Computed values

Ga5InP4Sb2 (Pmm2) by GW (G0W0 from r²SCAN) -> theoretical minimum direct energy gap 1.141 eV
monoclinic YAlCl6 (C2) by B3LYP -> theoretical minimum direct energy gap 6.312 eV
trigonal TiZrPtS6 (P3m1), under an applied pressure of 1 GPa by HSE06+D3(BJ) -> theoretical minimum direct energy gap 0.932 eV
tetragonal CuCd2AlTe4 (I-42m) by PBE0 -> theoretical minimum direct energy gap 2.405 eV
monoclinic zirconium molybdate (C2/m), +1.6% [001] uniaxial strain by rev-vdW-DF2 -> theoretical minimum direct energy gap 3.066 eV
orthorhombic indium tungstate, ε_biax = -1.5% in the (001) plane by DD-RSH-CAM -> theoretical minimum direct energy gap 8.663 eV
La2STeH2 (P-3m1), +2% uniaxial strain along [1-100] by PBEsol -> theoretical minimum direct energy gap 1.627 eV
trigonal Ca2Al2Se3Te2 (P-3m1) by HSE06+D3 -> theoretical minimum direct energy gap 2.637 eV
monoclinic C2H6Hg (P21/c) by rVV10 -> theoretical minimum direct energy gap 3.958 eV
trigonal ordered Mg0.25Cd0.25Zn0.5Te (P3m1) by HSE06 -> theoretical minimum direct energy gap 2.006 eV, direction-averaged hole mass m_h (harmonic mean) 0.322 m_0
CdIn2SiO6 (R3), +4.5% uniaxial strain along [0001] by GW (G0W0 from r²SCAN) -> theoretical minimum direct energy gap 2.662 eV
hexagonal phosphorus trifluoride (P63), under an applied pressure of 3 GPa by DD-r²SCANH -> theoretical minimum direct energy gap 10.34 eV
monoclinic ZrMoWO8 (Cm), uniaxial ε_[010] = +1.5%, ε_⊥ = 0 by GW (G0W0 from HSE06) -> theoretical minimum direct energy gap 5.033 eV
TiSiO4 (Cmmm) by HSE12s -> theoretical minimum direct energy gap 3.003 eV
orthorhombic In4GaB2N7 (Imm2) by HSEsol -> theoretical minimum direct energy gap 1.263 eV
cubic Cs3SO4Br (P-43m) by r2SCAN -> theoretical minimum direct energy gap 4.032 eV
monoclinic SrZrTi2O7 (C2), with the lattice vectors of CaZrTi2O7 by B1WC -> theoretical minimum direct energy gap 5.365 eV
GaBiS (C2/m), +1% biaxial strain in the (100) plane, other dimensions held by HSE06+D3 -> theoretical minimum direct energy gap 0.839 eV, strain energy E_s 0.803 meV per atom, average in-plane stress (σ_xx + σ_yy)/2 (tensile > 0) 0.563 GPa
monoclinic Pb2Se3 (C2/c) by HSE06 -> theoretical minimum direct energy gap 0.978 eV
monoclinic Ag2HgSiS3Te (Cm), ε_biax = -1% in the (010) plane by PBEsol -> theoretical minimum direct energy gap 0.390 eV
rhombohedral CdHfF6 (R-3) by HSE06 -> theoretical minimum direct energy gap 8.463 eV
MgSe (R-3m) by rev-vdW-DF2 -> theoretical minimum direct energy gap 2.282 eV [expt.: MgSe (zincblende, F-43m): band gap = 4.0 eV]
monoclinic C5H4Br2OS2 (C2/c) by DD-r²SCANH+SOC -> theoretical minimum direct energy gap 4.673 eV
orthorhombic Mg2InSbN4 (Pmn21) by PBEsol -> theoretical minimum direct energy gap 1.053 eV
monoclinic NaLiPb2S3 (Cm) by HSE06 -> theoretical minimum direct energy gap 2.008 eV
rhombohedral SrPdBr6 (R-3) by HSE06 -> theoretical minimum direct energy gap 1.934 eV, Voigt–Reuss–Hill shear modulus 8.24 GPa, polycrystalline Young's modulus (Hill) 21.69 GPa, elastic stiffness constant C11 29.23 GPa, elastic stiffness constant C12 10.98 GPa, elastic stiffness constant C13 15.50 GPa
hexagonal Al4SiC4 (P63mc), under an applied pressure of 3 GPa by HSE06 -> theoretical minimum direct energy gap 2.713 eV, direction-averaged hole mass m_h (harmonic mean) 1.031 m_0 [expt.: Al4SiC4 (hexagonal wurtzite-type Al4SiC4, P63mc) at ambient pressure: smallest direct gap = 3.2 eV (phase modulated spectroscopic ellipsometry)]
monoclinic ordered FeTe0.5Se0.5S (Pm), (100) in-plane biaxial strain of +3%, no out-of-plane cell relaxation by HSE06 -> theoretical minimum direct energy gap 0.577 eV
tetragonal Bi3S3O2 (I4/mmm), under an applied pressure of 1 GPa by evGW@r²SCAN -> theoretical minimum direct energy gap 0.816 eV
triclinic C4H12P10S8 (P-1) by HSE06+D3(BJ) -> theoretical minimum direct energy gap 1.020 eV
titanite-type CaGe2O5 (C2/c), ε_biax = +2.4% in the (100) plane by PBEsol -> theoretical minimum direct energy gap 2.228 eV
tetragonal RbGaHf2O6 (P4/mmm), under an applied pressure of 7.5 GPa by HSE06@PBE -> theoretical minimum direct energy gap 3.434 eV